Computed values

According to r²SCAN, K4V7CuAs8 (space group C2) has an E<sub>form</sub> of -0.6 eV per atom.

At the r²SCAN level, ScGa<sub>5</sub>As (space group #14) shows an E<sub>form</sub> of -0.4 eV per atom.

According to r²SCAN, CuMgGe<sub>3</sub>N<sub>5</sub> (space group #4) has an E<sub>form</sub> of -0.3 eV per atom.

According to r²SCAN, CdF2 (space group P42/mnm) has an E<sub>form</sub> of -2.4 eV per atom. Measurements on CdF2 (C1 (fluorite), Fm-3m) find a formation enthalpy of -700.4 kJ/mol, or -2.42 eV/atom (298.15 K).

At the r²SCAN level, HfGe<sub>3</sub> (space group #63) shows an E<sub>form</sub> of -0.3 eV per atom.

According to r²SCAN, Sc<sub>2</sub>RhO<sub>5</sub> (space group #63) has an E<sub>form</sub> of -2.6 eV per atom.

According to r2SCAN+rVV10, Au2HfS3 (space group P21/m) has an E<sub>form</sub> of -0.9 eV per atom.

According to r²SCAN, MnIrAl (space group I4/mmm) has an E<sub>form</sub> of -0.7 eV per atom.

At the r2SCAN+rVV10 level, PtO(SeO<sub>4</sub>) (space group #2) shows an E<sub>form</sub> of -0.5 eV per atom.

At the r²SCAN level, LaSn<sub>3</sub>Si<sub>3</sub> (space group #2) shows an E<sub>form</sub> of -0.3 eV per atom.

According to r2SCAN+rVV10, ZnGaSnSb<sub>3</sub> (space group #17) has an E<sub>form</sub> of -0.1 eV per atom.

According to HSE, BaLaCu<sub>2</sub>O<sub>4</sub> (space group #51) has an E<sub>form</sub> of -1.9 eV per atom.

According to r2SCAN+rVV10, ScSiBi<sub>4</sub> (space group #129) has an E<sub>form</sub> of -0.1 eV per atom.

At the r²SCAN level, Ga<sub>2</sub>O (space group #29) shows an E<sub>form</sub> of -1.1 eV per atom. Measurements on Ga2O (phase not stated) find a formation enthalpy of -85 kcal/mol (298 K).

According to r2SCAN+rVV10, Zn<sub>4</sub>Sn<sub>5</sub>Sb<sub>6</sub>Te (space group #216) has an E<sub>form</sub> of -0.1 eV per atom.

According to r2SCAN+rVV10, CoTiMoS6 (space group R-3m) has an E<sub>form</sub> of -0.9 eV per atom.

At the r2SCAN+rVV10 level, Ag4WTe4 (space group P-1) shows an E<sub>form</sub> of 0.0 eV per atom.

At the r²SCAN level, A15 V<sub>3</sub>Si (space group #223) shows an E<sub>form</sub> of -0.5 eV per atom. Experimentally, it has a formation enthalpy of -186 kJ/mol.

According to optB86b-vdW, MgZnScAlSe<sub>5</sub> (space group #160) has an E<sub>form</sub> of -1.1 eV per atom.

According to r²SCAN, Ni2AlSi (space group Fm-3m) has an E<sub>form</sub> of -0.5 eV per atom.

At the r²SCAN level, Mo<sub>3</sub>Al<sub>4</sub>B<sub>2</sub> (space group #63) shows an E<sub>form</sub> of -0.3 eV per atom.

At the r²SCAN level, Sc<sub>2</sub>IrO<sub>6</sub> (space group #136) shows an E<sub>form</sub> of -2.4 eV per atom.

At the r2SCAN+U level, CuMoO<sub>4</sub> (space group #15) shows an E<sub>form</sub> of -1.5 eV per atom. In the lab, CuMoO4 (P-1) shows a formation enthalpy of -225 kcal/mol (298 K).

At the r2SCAN+U level, CaMg<sub>6</sub>V<sub>5</sub>O<sub>12</sub> (space group #8) shows an E<sub>form</sub> of -2.7 eV per atom.